First-principles data

When NaCl-type CuCl is calculated with PBEsol, the mean atomic volume is 15.6 Å^3/atom. Measurements on CuCl (P63mc) find a volume of 21.25 Å³/atom (diffraction).
When tetragonal TiO2 (P42/nmc, #137) is calculated with PBE, the mean atomic volume is 10.2 Å^3/atom. Experimentally, TiO2 (P42/mnm) has a volume of 10.41 Å³/atom (diffraction).
We ran PBE on orthorhombic Sn5GePb4 (Imm2, #44) and found that its mean atomic volume is 38.8 Å^3/atom.
We ran r2SCAN on tetragonal TaHfC2 (P4/mmm, #123) and found that its mean atomic volume is 11.7 Å^3/atom.
We ran PBE on orthorhombic PbNi4Ce (Cmmm, #65) and found that its mean atomic volume is 16.3 Å^3/atom.
When Ge2HfN4 (R3m) is calculated with PET-OMat-S (machine-learned potential), the mean atomic volume is 11.5 Å^3/atom.
We ran LDA on trigonal NbVN2 (P3m1, #156) and found that its mean atomic volume is 11.5 Å^3/atom.
We ran MACE-MPA-0 (machine-learned potential) on TiPdZn2 (P4/mmm) (-0.8% biaxial strain in the (100) plane) and found that its mean atomic volume is 15.1 Å^3/atom.
We ran r2SCAN+D3(BJ) on orthorhombic MoW2TaS8 (Pmm2, #25) and found that its mean atomic volume is 18.3 Å^3/atom.
We ran PBEsol on monoclinic AlGa7N6Sb2 (Pm, #6) and found that its mean atomic volume is 15.2 Å^3/atom.
We ran PBE on cubic Sc3BPb (Pm-3m, #221) and found that its mean atomic volume is 20.5 Å^3/atom. As measured, it has a volume of 19.75 Å³/atom (diffraction).
When orthorhombic TiCaO3 (Imma, #74) is calculated with MACE-MPA-0 (machine-learned potential), the mean atomic volume is 11.5 Å^3/atom. Experimentally, TiCaO3 (Pnma) has a volume of 11.17 Å³/atom (diffraction).
We ran PBEsol on wurtzite GaSb and found that its mean atomic volume is 29.1 Å^3/atom.
We ran MACE-MPA-0 (machine-learned potential) on Co (Im-3m) and found that its mean atomic volume is 11.1 Å^3/atom. In experiments on Co (Fm-3m), the volume is 11.13 Å³/atom (291 K, diffraction).
We ran PBEsol on hexagonal CdSe (under uniaxial strain of -1% in the [0001] direction) and found that its mean atomic volume is 27.9 Å^3/atom. In experiments on unstrained CdSe (P63mc), the volume is 28.05 Å³/atom (diffraction).
We ran MACE-MPA-0 (machine-learned potential) on rhombohedral LaSbSc2O6 (R32, #155) and found that its mean atomic volume is 13.4 Å^3/atom.